DFT results

| formula | symmetry | case | method | remark | result | experimental value |
|---|---|---|---|---|---|---|
| AuMnY2C | P4/mmm, no. 123 | substitutional N on the C site, 1-in-6 replacement | HSE06 hybrid DFT | - | total spin moment ms of the cell 0.000 μB; max. atomic spin moment ms 3.515 μB | - |
| Ru3NbTaTi | P4mm, no. 99 | - | r²SCAN+SOC | - | theoretical bandgap energy 0.00 eV | - |
| (010) TiHfSi surface | Pnma, no. 62 | film thickness 5.5 Å | HSE06 hybrid DFT | doubtful: it includes the strain energy of another functional's geometry | surface formation energy 2.33 J/m2 | - |
| (111) In2Mg6N surface | Fm-3m, no. 225 | film thickness 15.3 Å | HSE06 hybrid DFT | - | work function φ 3.91 eV | - |
| Al8PdTi2 | P4/mmm, no. 123 | neutral Al vacancy (site 1 of 3), supercell of 44 atoms | rev-vdW-DF2 | - | density of electronic states g(E) within roughly 0.4 eV on either side of the Fermi level 0.480 states/eV per atom | - |
| Hf2CN | R3m, no. 160 | neutral N-on-C antisite, 28-atom supercell, elemental reference states | r2SCAN meta-GGA | - | E_f -2.30 eV | - |
| IrUSi3 | I4mm, no. 107 | - | optB86b-vdW | - | density of electronic states g(E) within roughly 0.4 eV on either side of the Fermi level 1.309 states/eV per atom; spin polarization around the Fermi energy 64.42 %; max. atomic spin moment ms 1.978 μB | - |
| Bi4Si3O12 | I-43d | Ga substituting for Bi, 1 in 8 | r²SCAN+D3(BJ)-ATM | - | theoretical maximum gap around the Fermi energy 3.265 eV; theoretical HOMO-LUMO energy gap ΔEHL 3.265 eV | undoped Bi4Si3O12 (I-43d): optical gap = 4.35 eV (single crystal, transmission cut-off wavelength) |